First-principles data

Calculations on SrI2 (C2/m) with LDA yield a volume of 52 Å³ per atom. As measured, SrI2 (Pbca) has a volume of 41.18 Å³/atom (diffraction).
With HSEsol, we obtain for monoclinic Ag2TeS3 (#9) a magnetic moment of 0.0 μB per atom.
Calculations on orthorhombic ScPt2CoO6 (#74) with r2SCAN+U yield a formation energy of -1.6 eV per atom.
Calculations on tetragonal CoCeSi (#129) with PBE yield a volume of 18 Å³ per atom.
With HSE06, we obtain for triclinic BiPb3Cs3 (#2) a calculated least direct gap of 1.25 eV.
With r2SCAN+rVV10, we obtain for cubic NiPCl8 (#216) a largest atomic moment of 1.77 μB, a magnetisation of 0.00 T and a lead of parallel spins over the best other order of -16 meV per magnetic atom.
With r2SCAN, we obtain for NaAcTi2O6 (Fm-3m) a magnetic moment of 0.0 μB per atom.
Calculations on Sr2CaSnS4 (P2/m) with r2SCAN+rVV10 yield a density of 3.75 g/cm³, an energy above competing phases of 57 meV/atom and a cohesive energy of 4.68 eV/atom.
With r2SCAN, we obtain for orthorhombic Pd5KAs3 (#63) a volume of 19 Å³ per atom.
With r2SCAN+rVV10, we obtain for orthorhombic Zr2KSe6 (#71) a volume of 24 Å³ per atom.
Calculations on orthorhombic Cr2VC2 (#63) (no spin) with r2SCAN yield a volume of 9 Å³ per atom. Experiment gives Cr2VC2 (Cmcm) a volume of 9.27 Å³/atom (diffraction).
With HSE06, we obtain for LiSrBe3F9 (R3) a calculated least direct gap of 9.63 eV.
Calculations on rhombohedral indium(III) hydroxide (#161) with r2SCAN yield a density of 4.24 g/cm³, an energy above competing phases of 43 meV/atom and a cohesive energy of 3.89 eV/atom. In the lab, In(OH)3 (dzhalindite, Im-3) shows a density of 4410 kg/m³.
Calculations on cubic AlIn2LiCl6 (#225) with r2SCAN+rVV10 yield a volume of 23 Å³ per atom.
With r2SCAN, we obtain for tetragonal Be4NaN3 (#123) a formation energy of -1.0 eV per atom.
With PBE, we obtain for tetragonal Ta2B2Sb (#127) a density of 12.48 g/cm³, an energy above competing phases of 789 meV/atom, a cohesive energy of 6.16 eV/atom and a states at Fermi level of 0.71 per eV per atom.